Calculated properties

At the r²SCAN level, MoAl (space group Cmmm) (keeping the TaAl lattice) shows a density of states within about 0.2 eV of the Fermi energy of 0.801 states/eV per atom and a mean Fermi velocity ⟨v_F⟩ of 5.660 10⁵ m/s.
According to PBEsol, CaZn3O4 (space group R3m) has an average volume per atom of 13 Å3/atom.
According to PBE, TaNbN2 (space group Pmm2) has a density of 11.49 g/cm^3, an average distance from each atom to its closest neighbor of 2.227 Å, a lattice constant a of 2.888 Å, a unit cell dimension b of 2.954 Å, a lattice parameter c of 5.114 Å and a mean bond length between the Nb site and its 6 nearest neighbours of 2.242 Å.
According to TPSS, SnGeO4 (space group Cmmm) has a computed bandgap energy of 0.8 eV.
At the MACE-MPA-0+D3(BJ) (machine-learned potential) level, Y3TaO7 (space group Cmmm) shows an average volume per atom of 14 Å3/atom. Measurements on Y3TaO7 (C2221) find a volume of 13.17 Å³/atom (diffraction).
According to SevenNet-0 (machine-learned potential), Si2GeO6 (space group C2) (+2.25% biaxial strain in the (001) plane) has a ΔE vs. the undeformed cell of 2.888 meV/atom and a mean in-plane stress σ_∥ (positive = tensile) of 1.489 GPa.
According to LDA, AlB2N2P (space group P3m1) has an E_form of -0.9 eV/atom.
According to MACE-MPA-0 (machine-learned potential), InGaS3 (space group R32) has an E_form of -0.5 eV/atom.